Computed values

## monoclinic Nb$_{6}$C$_{5}$
DFT (PBE) results
N(E) within ~0.4 eV of E$_{F}$: 0.339 states/eV per atom

## ZnZrO$_{3}$ (space group R3c, rhombohedral), (11$\bar{2}$0) surface plane, 5.3 Å film
DFT (LDA) results
EA: 3.64 eV

## CoCu (space group P-6m2), (11-20) surface, 12.3 Å film
RPBE results
N(E) within ~0.2 eV of E$_{F}$: 0.998 states/eV per atom
electron spin polarization in an energy window around E$_{F}$: -64.96 %
highest spin magnetic moment among all atomic sites: 1.825 Bohr magnetons

## scheelite-type CaZnF$_{4}$, neutral Zn vacancy defect, 24-atom cell
DFT (LDA) results
net spin magnetization integrated over the cell: 2 Bohr magnetons
highest spin magnetic moment among all atomic sites: 0.144 Bohr magnetons

## N-phase NaNbO$_{3}$, (11$\bar{2}$0) surface plane, 11.0 Å film
PBE0@PBE results
calculated smallest valence-to-conduction band gap at the same k-point: 5.109 eV
expt.: bulk NaNbO3 (Pbcm): smallest direct gap = 4.45 eV (295 K, spectroscopic ellipsometry)

## rhombohedral Sb$_{2}$Se$_{3}$ (space group R$\bar{3}$m, rhombohedral), freestanding sheet, 3 layers
hybrid DFT (HSE06) results
calculated E$_{gap}$: 0.34 eV
expt.: bulk Sb2Se3 (phase not stated): band gap = 1.2 eV (direct, approximate)

## InGa$_{2}$Bi$_{3}$ (space group P3m1, trigonal), neutral In vacancy defect, 24-atom cell
revPBE results
remark: doubtful
N(E) within ~0.4 eV of E$_{F}$: 0.382 states/eV per atom

## AlCl₃ (space group C2/m, No. 12), ε_biaxial = -1.5%, strain plane (001)
PBE+D3(BJ) results
cell parameter a: 5.846 angstrom
lattice parameter b: 10.12 angstrom
unit-cell parameter c: 6.154 angstrom
expt.: AlCl3 (C2/m): a = 5.914, b = 10.234, c = 6.148 Å (diffraction structure refinement, on the paper's own axes)

## Bi$_{4}$S$_{3}$Se$_{3}$ (space group C2/m, monoclinic)
PBE+D3(BJ) results
mean spacing of neighbouring layers: 9.384 angstrom

## Al3NPAs (space group P3m1), (11-20) surface, 7.3 Å film
WC results
calculated smallest valence-to-conduction band gap at the same k-point: 1.278 eV

## Ta2O5 (space group Pmmn), (100) surface, 5.8 Å film
DFT (PBEsol) results
calculated smallest valence-to-conduction band gap at the same k-point: 2.753 eV
expt.: bulk Ta2O5 (Amm2): band gap = 4.0 eV (powder, diffuse reflectance)

## GaAlBAs$_{3}$ (space group P3m1, trigonal), (11$\bar{2}$0) surface plane, 3.8 Å film
DFT (PBE) results
EA: 3.87 eV

## Zn$_{2}$STe (space group R3m, rhombohedral), In-for-Zn substitution (next to 3 S and 1 Te), 1 in 14
DFT (PBE) results
remark: doubtful
net spin magnetization integrated over the cell: 0.926 Bohr magnetons

## Nb$_{6}$AlSiC$_{4}$ (space group P$\bar{6}$m2, hexagonal), neutral Al vacancy defect, 48-atom cell, from the pure elements
PET-OMAD-S (machine-learned potential) results
formation enthalpy: 2.60 eV

## Cs$_{2}$TiPS (space group P2/m, monoclinic)
DFT (PBE) results
cell parameter a: 3.601 angstrom
lattice parameter b: 11.80 angstrom
unit-cell parameter c: 3.700 angstrom

## BeZn3S3Se (space group R3m), (11-20) surface, 3.8 Å film
DFT (LDA) results
EA: 2.82 eV